## tetragonal SrCaSb in I4/mmm, No. 139, Si_Sb center, 1 in 10
DFT (r2SCAN) results
lattice parameter a: 4.864 Å
lattice parameter c: 17.30 Å
mean distance between the dopant and its 9 nearest neighbours: 3.309 Å
ΔV_atom/V_atom: -1.381 %

## orthorhombic Ge2Si in Pmm2, No. 25
DFT (r2SCAN) results
lattice parameter a: 3.955 Å
lattice constant b: 3.956 Å
lattice parameter c: 16.73 Å

## kesterite Cu2ZnSnSe4 in I-4, Rh substituting for Cu (site 2 of 2), 1 in 10
DFT (r2SCAN) results
lattice parameter a: 5.727 Å
lattice parameter c: 11.35 Å
mean distance between the dopant and its 4 nearest neighbours: 2.412 Å
ΔV_atom/V_atom: 0.730 %

## tetragonal LaCu6Si2 in P4/mmm, No. 123
DFT (r2SCAN) results
lattice parameter a: 4.148 Å
lattice parameter c: 7.642 Å

## monoclinic SiO2 (silicon(IV) oxide) in C2, No. 5, C_Si center (site 1 of 4), 25% C
DFT (PBEsol) results
lattice parameter a: 7.028 Å
lattice constant b: 11.16 Å
lattice parameter c: 4.650 Å
mean distance between the dopant and its 4 nearest neighbours: 1.385 Å
ΔV_atom/V_atom: -18.12 %

## rock-salt hafnium(IV) carbide, Rh_Hf center, 1 in 16
DFT (PBEsol) results
lattice parameter a: 4.590 Å
mean distance between the dopant and its 6 nearest neighbours: 2.296 Å
ΔV_atom/V_atom: -1.141 %

## monoclinic RbAuI4O12 in C2, No. 5
DFT (r2SCAN) results
lattice parameter a: 13.65 Å
lattice constant b: 5.543 Å
lattice parameter c: 8.402 Å
observed: a = 13.538, b = 5.474, c = 8.394 Å (single crystal, 293 K, single-crystal X-ray diffraction, on the paper's own axes)

## trigonal SrRu2O6 in P-31m, No. 162, C_O center, 16.7% C
DFT (r2SCAN) results
lattice parameter a: 5.297 Å
lattice parameter c: 5.169 Å
mean distance between the dopant and its 2 nearest neighbours: 1.810 Å
ΔV_atom/V_atom: 2.485 %

## cubic Nb3Au in Pm-3n, No. 223, Zn_Nb center, 1 in 24
DFT (r2SCAN) results
lattice parameter a: 5.209 Å
mean distance between the dopant and its 14 nearest neighbours: 3.018 Å
ΔV_atom/V_atom: -0.466 %

## SrHfP2 in R3m
DFT (r2SCAN) results
lattice parameter a: 3.881 Å
lattice parameter c: 21.16 Å

## monoclinic YSc4AlN6 in Pm, No. 6
DFT (r2SCAN) results
lattice parameter a: 5.575 Å
lattice constant b: 3.177 Å
lattice parameter c: 7.807 Å

## TaWS2Se2, Sb_Se center (next to 1 Ta and 2 W) in a sheet, 1 in 12
DFT (r2SCAN) results
lattice parameter a: 3.331 Å
lattice constant b: 5.763 Å
thickness between the outermost atoms: 3.692 Å
mean distance between the dopant and its 3 nearest neighbours: 2.829 Å
relative variation of the area per atom: -0.546 %